Calculated properties

DFT-PBE gives Pd6MnO8 in Fm-3m an electronic density of states near the Fermi level (within about 0.4 eV) of 0.605 states/eV per atom, a spin polarization near the Fermi level of -2.83 % and a maximum spin magnetic moment on a single atom of 2.799 μ_B.

DFT-r2SCAN gives Co3Ni2Si10 in Immm (-2% biaxial strain in the (001) plane) an electronic density of states near the Fermi level (within about 0.4 eV) of 0.191 states/eV per atom, a strain energy of 12.20 meV per atom and an average in-plane stress (tensile positive) of -8.007 GPa.

revTPSS predicts that lautite (CuAsS) (+1% biaxial strain in the (010) plane) has an electronic density of states near the Fermi level (within about 0.4 eV) of 0.083 states/eV per atom.

DFT-PBEsol predicts that GeSi₅C₅Sn in P3m1 has an electronic density of states near the Fermi level (within about 0.4 eV) of 0.145 states/eV per atom.

DFT-PBE gives PbC₂SiO₈ in P3m1 (remark: doubtful) an electronic density of states near the Fermi level (within about 0.4 eV) of 0.544 states/eV per atom.

revPBE gives MgCr₄O₈ in F4̄3m (no spin) (remark: doubtful) an electronic density of states near the Fermi level (within about 0.4 eV) of 0.561 states/eV per atom.

DFT-PBE predicts that CaZrIr₆Si₄ in P6/mmm (at 9 GPa) has an electronic density of states near the Fermi level (within about 0.4 eV) of 0.340 states/eV per atom.

DFT-PBE predicts that Ga₄Al₂N₅P in P3m1 (+1.2% biaxial strain in the (0001) plane) has an electronic density of states near the Fermi level (within about 0.4 eV) of 0.043 states/eV per atom, a strain energy of 3.544 meV per atom and an average in-plane stress (tensile positive) of 3.693 GPa.

DFT-PBE gives Pt₈GeSi₇ in Pm (+4.5% shear strain between [100] and [001]) an electronic density of states near the Fermi level (within about 0.4 eV) of 0.258 states/eV per atom.

vdW-DF-cx predicts that TiMo₂VTe₈ in Pm (-3.6% biaxial strain in the (001) plane) has an electronic density of states near the Fermi level (within about 0.4 eV) of 0.526 states/eV per atom.

DFT-r2SCAN predicts that tetragonal Mo5Si3 in I4/mcm (+4.5% biaxial strain in the (110) plane, other dimensions held) has an electronic density of states near the Fermi level (within about 0.4 eV) of 0.672 states/eV per atom.

In experiments on Fe2PO5 (Pnma), the ordered moment is 4.22 μB (for Fe, the larger of two iron sites, at 12.1 K). DFT-PBEsol predicts that Fe₂PO₅ in Imma has an electronic density of states near the Fermi level (within about 0.4 eV) of 0.526 states/eV per atom and a maximum spin magnetic moment on a single atom of 3.544 μ_B.

Experiment gives Fe3Se4 (monoclinic, pseudo NiAs type, C2/m) an ordered moment of 2.89 μB (powder, for Fe, 4.2 K, Fe(1) site, 2(c), neutron diffraction). DFT (LDA) gives triiron tetraselenide (Fe₃Se₄) in C2/m (spins alternating (010) planes) an electronic density of states near the Fermi level (within about 0.4 eV) of 0.919 states/eV per atom and a maximum spin magnetic moment on a single atom of 0.001 μ_B.

DFT-r2SCAN predicts that Ta₂VC₃ in C2/m (C2/m order) has an electronic density of states near the Fermi level (within about 0.4 eV) of 0.406 states/eV per atom and an energy relative to the Immm ordering of -1.411 meV per atom.

AM05 predicts that AgCu₁₁Al₄ in P4̄m2 (+1.5% biaxial strain in the (001) plane) has an electronic density of states near the Fermi level (within about 0.4 eV) of 0.316 states/eV per atom.

DFT-PBE gives Mo₂S₂SeTe in P3m1 an electronic density of states near the Fermi level (within about 0.4 eV) of 0.078 states/eV per atom.

optB86b-vdW predicts that Ta₃V₇Ge₆ in P6̄2m (+4.5% biaxial strain in the (10-10) plane, other dimensions held) has an electronic density of states near the Fermi level (within about 0.4 eV) of 0.784 states/eV per atom.

DFT-PBE gives VWSe₂Te₂ in P3m1 (on the lattice of NbWSe2Te2) an electronic density of states near the Fermi level (within about 0.4 eV) of 0.304 states/eV per atom, a spin polarization near the Fermi level of -25.31 % and a maximum spin magnetic moment on a single atom of 1.226 μ_B.

DFT-r2SCAN gives Ba₄As₃ in I4̄3d an electronic density of states near the Fermi level (within about 0.4 eV) of 0.652 states/eV per atom.

GFN1-xTB (tight binding) gives NbWMo₂S₈ in Pmm2 (-1% uniaxial strain along [100]) an electronic density of states near the Fermi level (within about 0.4 eV) of 0.290 states/eV per atom, a strain energy of 0.679 meV per atom and a uniaxial stress σ (positive in tension) of -1.432 GPa.

DFT-PBE gives V2Al in P42/mnm (-1.2% biaxial strain in the (001) plane) an electronic density of states near the Fermi level (within about 0.4 eV) of 0.986 states/eV per atom, a strain energy of 3.916 meV per atom and an average in-plane stress (tensile positive) of -3.687 GPa.

DFT (LDA) gives ZnCdCuO₃ in P4mm an electronic density of states near the Fermi level (within about 0.4 eV) of 0.317 states/eV per atom and a maximum spin magnetic moment on a single atom of 0.000 μ_B.

DFT-PBEsol predicts that Sr₂Pd₅Cd₅ in P6̄m2 (+2.4% biaxial strain in the (0001) plane, other dimensions held) has an electronic density of states near the Fermi level (within about 0.4 eV) of 0.425 states/eV per atom, a strain energy of 12.37 meV per atom and an average in-plane stress (tensile positive) of 3.625 GPa.

DFT (LDA) predicts that TaNbW2Se8 in Pmm2 has an electronic density of states near the Fermi level (within about 0.4 eV) of 0.362 states/eV per atom.

DFT-PBE gives TiSnS₂Se₂ in Cm (remark: doubtful: the average over energy may be far from the value at the Fermi level itself, and can even change the other way) an electronic density of states near the Fermi level (within about 0.4 eV) of 0.261 states/eV per atom.

optB88-vdW predicts that WTi₃Se₅Te₃ in P3m1 has an electronic density of states near the Fermi level (within about 0.4 eV) of 0.570 states/eV per atom.

DFT-PBEsol gives Sr₃Co₂O₅Br₂ in I4/mmm (remark: doubtful) an electronic density of states near the Fermi level (within about 0.4 eV) of 0.570 states/eV per atom and a maximum spin magnetic moment on a single atom of 1.494 μ_B.

DFT-PBEsol gives Sb2GaN3 in P3m1 (remark: doubtful) an electronic density of states near the Fermi level (within about 0.4 eV) of 0.304 states/eV per atom.

WC predicts that CrTiVN₃ in P3̄m1 has an electronic density of states near the Fermi level (within about 0.4 eV) of 0.586 states/eV per atom, a spin polarization near the Fermi level of -3.04 % and a maximum spin magnetic moment on a single atom of 2.248 μ_B.

DFT-PBEsol gives BaMoP₂O₈ in C2/m (+1% biaxial strain in the (001) plane) (remark: doubtful) an electronic density of states near the Fermi level (within about 0.4 eV) of 0.239 states/eV per atom and a spin polarization near the Fermi level of 99.03 %.

DFT-PBE gives δ-molybdenum mononitride in P6₃mc (+1.5% uniaxial strain along [0001]) an electronic density of states near the Fermi level (within about 0.4 eV) of 0.427 states/eV per atom.

DFT-PBE predicts that titanium aluminum carbide 312 (Ti₃AlC₂) in P6₃/mmc (-1.5% uniaxial strain along [0001]) has an electronic density of states near the Fermi level (within about 0.4 eV) of 0.319 states/eV per atom, a strain energy of 2.836 meV per atom and a uniaxial stress σ (positive in tension) of -4.203 GPa.